First-principles data

Ru2PtNiSi4 (Pm) by DFT (LDA) -> average DOS within approximately ±0.2 eV of the Fermi level 0.218 states/eV per atom
HfTiGe2Si2 (F222), -1.2% biaxial strain in the (001) plane by DFT-PBE -> average DOS within approximately ±0.2 eV of the Fermi level 0.357 states/eV per atom, strain energy per atom 3.957 meV per atom, mean in-plane stress σ_∥ (positive = tensile) -3.307 GPa
molybdenum monoarsenide (I41md), (001) biaxial strain, ε_∥ = +1%, ε_⊥ = 0 by DFT-PBE -> average DOS within approximately ±0.2 eV of the Fermi level 0.715 states/eV per atom, average electron speed at the Fermi level 3.396 10⁵ m/s
PtPdNi2Si4 (Pm), -2% biaxial strain in the (001) plane by DFT-PBE -> average DOS within approximately ±0.2 eV of the Fermi level 0.327 states/eV per atom, strain energy per atom 8.866 meV per atom, mean in-plane stress σ_∥ (positive = tensile) -5.230 GPa
aluminum, under 4 GPa pressure by AM05 -> average DOS within approximately ±0.2 eV of the Fermi level 0.377 states/eV per atom, average electron speed at the Fermi level 14.65 10⁵ m/s, isotropically averaged Drude plasma energy 12.34 eV, ⟨ρλ⟩ (orientational average) 5.039 10⁻¹⁶ Ω m²; vs measured: Al (Fm-3m) at ambient pressure: plasma energy 15.3 eV (Drude fit to optical data), product of resistivity and mean free path 7.6 10⁻¹⁶ Ω m² (single crystal, by Fuchs' model, residual resistivity against thickness)
ordered Hf0.4Ti0.6N (Immm), -0.8% isotropic strain within the (001) plane by DFT-r2SCAN -> average DOS within approximately ±0.2 eV of the Fermi level 0.361 states/eV per atom, strain energy per atom 2.411 meV per atom, mean in-plane stress σ_∥ (positive = tensile) -4.641 GPa
B1-MoN (Fm-3m) by revTPSS -> average DOS within approximately ±0.2 eV of the Fermi level 0.842 states/eV per atom, average electron speed at the Fermi level 5.964 10⁵ m/s
RuNi3CuAl5 (P4mm), +2.4% shear strain between [100] and [001] by DFT-r2SCAN -> average DOS within approximately ±0.2 eV of the Fermi level 0.304 states/eV per atom, strain energy per atom 2.513 meV per atom, shear stress 2.792 GPa
Pb2Sn2Se3Te3 (Cm) by rVV10 -> average DOS within approximately ±0.2 eV of the Fermi level 0.459 states/eV per atom
NiAuPd2In2 (P3m1) by BLYP -> average DOS within approximately ±0.2 eV of the Fermi level 0.478 states/eV per atom
Ag2PdSn (Pm), +0.8% uniaxial strain along [100] by DFT-PBEsol -> average DOS within approximately ±0.2 eV of the Fermi level 0.356 states/eV per atom, strain energy per atom 0.257 meV per atom, longitudinal stress in uniaxial tension (+) or compression (−) 0.667 GPa
Mn3SnC (Pm-3m), +1% biaxial strain in the (001) plane by LAK -> average DOS within approximately ±0.2 eV of the Fermi level 0.527 states/eV per atom, spin polarization near E_F -55.02 %, maximum site-projected spin moment 3.114 Bohr magnetons; vs measured: unstrained Mn3SnC (cubic antiperovskite, Pm-3m): ordered moment 2.4 μB (powder, for Mn, neutron diffraction)
WMo (Cmmm), +1.6% uniaxial strain along [001], other dimensions held by DFT-PBEsol -> average DOS within approximately ±0.2 eV of the Fermi level 0.556 states/eV per atom, average electron speed at the Fermi level 7.513 10⁵ m/s
Hf1 Si4 Ta1 Ti2 (Pmmm) by DFT-PBEsol -> average DOS within approximately ±0.2 eV of the Fermi level 0.574 states/eV per atom
Mo1 N2 Nb1 (P-3m1), +1% isotropic strain within the (10-10) plane by DFT-PBEsol -> average DOS within approximately ±0.2 eV of the Fermi level 0.388 states/eV per atom, average electron speed at the Fermi level 6.055 10⁵ m/s, strain energy per atom 4.313 meV per atom, mean in-plane stress σ_∥ (positive = tensile) 7.256 GPa
rock-salt zinc telluride by DFT-r2SCAN -> average DOS within approximately ±0.2 eV of the Fermi level 0.431 states/eV per atom, average electron speed at the Fermi level 6.213 10⁵ m/s
Mo3 N4 Zr1 (P-3m1), strained +2.25% in shear between [1-100] and [0001] by DFT-PBEsol -> average DOS within approximately ±0.2 eV of the Fermi level 0.381 states/eV per atom, strain energy per atom 4.385 meV per atom, shear stress 6.027 GPa
θ-CuGa2, (001) biaxial strain, ε_∥ = +4.5%, ε_⊥ = 0 by DFT-PBEsol -> average DOS within approximately ±0.2 eV of the Fermi level 0.310 states/eV per atom, average electron speed at the Fermi level 10.33 10⁵ m/s, mean in-plane stress σ_∥ (positive = tensile) 6.923 GPa
tungsten by LAK -> average DOS within approximately ±0.2 eV of the Fermi level 0.331 states/eV per atom, average electron speed at the Fermi level 8.590 10⁵ m/s
C5 W1 Zr4 (R-3m), uniaxially strained by +2.4% along [0001] by RPBE -> average DOS within approximately ±0.2 eV of the Fermi level 0.222 states/eV per atom
C2 Ge2 Si3 Sn1 (Cmm2), under 7.5 GPa pressure by DFT-PBEsol -> average DOS within approximately ±0.2 eV of the Fermi level 0.203 states/eV per atom
Ca1 O3 Ta1 (Pm-3m) by LAK -> average DOS within approximately ±0.2 eV of the Fermi level 0.233 states/eV per atom
Mo2Ni3Ag3 (Pm) by DFT-PBEsol -> average DOS within approximately ±0.2 eV of the Fermi level 0.841 states/eV per atom
In1 Ti1 (P4/mmm) by DFT-PBEsol -> average DOS within approximately ±0.2 eV of the Fermi level 0.860 states/eV per atom, average electron speed at the Fermi level 3.539 10⁵ m/s